Benchmark for Rb2GeF6 (P-3m1)

Volume
- lab: 15.61 Å³/atom (diffraction)
- calculated, r²SCAN+D3(BJ): 15.27 Å³/atom
- calculated, PBE0: 16.44 Å³/atom
- calculated, r²SCAN+rVV10: 15.08 Å³/atom
- calculated, PET-MAD-S 1.6 (machine-learned potential): 15.55 Å³/atom
- calculated, r²SCAN: 15.61 Å³/atom
- calculated, HSE: 16.45 Å³/atom
- calculated, GGA-PBE: 16.95 Å³/atom
- calculated, GGA-PBEsol: 15.66 Å³/atom
- calculated, SevenNet-0 (machine-learned potential): 17.02 Å³/atom
- calculated, RPBE: 18.54 Å³/atom

Lattice constant c
- lab: 4.8 Å (J1_13 type)
- calculated, GGA-PBE: 4.956 Å
- calculated, GGA-PBEsol: 4.798 Å

Lattice constant a
- lab: 5.82 Å (trigonal)
- calculated, GGA-PBEsol: 5.824 Å
- calculated, GGA-PBE: 5.961 Å